First-principles data

zincblende FeN [F-43m], at 6 GPa by DFT-PBE (remark: doubtful) => calculated band gap 0.00 eV
orthorhombic CoCu [Cmmm] by DFT (LDA) => calculated band gap 0.00 eV
Pb2ZrTiO6 [Pmm2], +3% biaxial strain in the (001) plane by hybrid DFT (HSE06) (remark: doubtful: the cells may differ in a second way, such as a distortion that only some of them made, so their differences needn't come from the stated change) => calculated band gap 3.77 eV
In2AlGaS6 [P1] by GW (G0W0@PBE) => calculated band gap 2.69 eV
trigonal SiGe [P3m1], +1% biaxial strain in the (10-10) plane by PBEsol0 => calculated band gap 1.47 eV [experiment: Si0.5Ge0.5 (alloy, amorphous): optical gap 1.45 eV (film, hydrogenated a-Si,Ge:H, about 50 at.% Ge, glow discharge, Tauc plot)]
orthorhombic Ba2TiSnO6 [Amm2] by DFT (LDA) => calculated band gap 2.04 eV
InAlAsSb [R3m], -1.2% biaxial strain in the (0001) plane by PBE0 => calculated band gap 1.13 eV
trigonal HfMoN2 [P-3m1], +2.25% uniaxial strain along [1-100] by SCAN => calculated band gap 0.00 eV
trigonal Cu2GaAlO4 [P-3m1], on the lattice of Cu2InAlO4 by DFT-PBE => calculated band gap 0.73 eV [experiment: unstrained CuAl0.5Ga0.5O2 (alloy, R-3m): band gap 2.84 eV (optical absorption)]
TaNbC2 [P-6m2], +1.5% shear strain between [11-20] and [1-100] by rev-vdW-DF2 => calculated band gap 0.00 eV
AlB3N4 [Imm2] by hybrid DFT (HSE06) => calculated band gap 3.79 eV
monoclinic RuTaTe4 [P2/m] by rev-vdW-DF2 => calculated band gap 0.00 eV
skutterudite IrSb3 by PBE0@PBE (remark: doubtful: the smearing may have much effect on the result) => calculated band gap 1.13 eV
orthorhombic Ag5AsS4 [Cmc21] by HSEsol => calculated band gap 1.66 eV
tetragonal CaSn2ZnO4 [P4mm], at 2 GPa by rVV10 => calculated band gap 1.47 eV
orthorhombic CaSrTi2O6 [Pmm2], +2.25% uniaxial strain along [100] by r2SCANh => calculated band gap 3.25 eV
HfZrO4 [Cmmm] by DFT-PBE => calculated band gap 3.70 eV
TiWGe [P-62m], +0.5% biaxial strain in the (11-20) plane by DFT-PBEsol => calculated band gap 0.00 eV
orthorhombic Ga3AlP4 [Amm2], +2% biaxial strain in the (001) plane, other dimensions held by r2SCAN+D3(BJ) => calculated band gap 1.79 eV
rhombohedral InGaP2 [R3m], on the lattice of InGaAs2 by WC (remark: doubtful: the gap is so narrow that the bands may be crossed or inverted) => calculated band gap 0.08 eV [experiment: unstrained InGaP2 (CuPt-ordered, R3m): band gap 1.8 eV (298 K, spontaneously ordered sample, approximate value)]
zincblende ZnSe [F-43m], -1% biaxial strain in the (111) plane by GLLB-SC => calculated band gap 2.11 eV [experiment: unstrained ZnSe (zincblende, F-43m): band gap 2.71 eV (300 K)]
SiSn [P63mc] by DFT-PBEsol (remark: doubtful: the gap is so narrow that the bands may be crossed or inverted) => calculated band gap 0.12 eV
orthorhombic TiNb4VN6 [Pmm2], at 12 GPa by DFT-PBE => calculated band gap 0.00 eV
monoclinic LaScAl2O6 [P21/c] by PBEsol0 => calculated band gap 5.99 eV